Calculations on ordered ZnS0.5Se0.5 [R3m] with HSE06@PBE yield a computed band gap of 2.4 eV.
Calculations on the lithium niobium oxide LiNbO3 [C2/c] with HSEsol yield a computed band gap of 5.0 eV. In experiments on LiNbO3 (R3c), the optical gap is 3.8 eV (single crystal, approximate, absorption edge at 330 nm).
Calculations on a (110) slab of Mg-Ag-Zn compound Mg2AgZn [Fm-3m] (slab thickness = 14.1 Å) with DFT (PBE) yield a computed band gap of 0.0 eV.
Calculations on a (110) slab of Ti2CN [P4/mmm] (slab thickness = 12.9 Å) with optB88-vdW yield a computed band gap of 0.0 eV.
With DFT (LDA), we obtain for a (100) slab of Ge2Si [Imma] (hydrogen-terminated film, 5.9 Å thick) a computed band gap of 1.6 eV.
With PBE+D3(BJ), we obtain for an atomically thin sheet of ordered In0.5Ga0.5S [R3m] (2 layers thick) a computed band gap of 1.5 eV.
With DFT (LDA), we obtain for Zn5CdS3Se3 [Cm] a computed band gap of 1.0 eV.
With HSE06@PBE, we obtain for a (11-20) slab of SnPbSSe [R3m] (slab thickness = 10.7 Å) a computed band gap of 1.0 eV.
Calculations on GeSc2Te4 [I-4m2] with hybrid DFT (HSE06) yield a computed band gap of 0.8 eV.
With PBE0@PBE, we obtain for a (11-20) slab of MgGeN2 [P3m1] (slab thickness = 6.4 Å) a computed band gap of 3.1 eV. When MgGeN2 (Pna21) is measured, the band gap is 4.28 eV (film, optical transmittance).
Calculations on the (100) surface of TiSiO4 [Cmmm] (9.4 Å film) with hybrid DFT (HSE06) yield a computed band gap of 2.1 eV.
With LDA (VWN), we obtain for a (110) slab of Fe-Pt-Ni compound FePtNi2 [Pmmm] (slab thickness = 8.4 Å) a computed band gap of 0.0 eV.
With DFT (r2SCAN), we obtain for a (11-20) slab of wurtzite InP (slab thickness = 8.4 Å) a computed band gap of 1.9 eV. In the lab, InP (P63mc) shows a band gap of 1.42 eV (nanostructure, 300 K, photoluminescence).
Calculations on a (001) slab of rock-salt PbTe [Fm-3m] (slab thickness = 9.7 Å) with DFT (PBEsol) yield a computed band gap of 0.8 eV. Experiment gives bulk PbTe (Fm-3m) a band gap of 0.31 eV (direct).
Calculations on Li3PS4 [I-42m] with hybrid DFT (HSE06) yield a computed band gap of 4.0 eV.
Calculations on Bi2Te3 [R-3m] with HSE06@PBE yield a computed band gap of 0.5 eV. In experiments on it, the band gap is 0.13 eV (rhombohedral tetradymite, earlier experiments).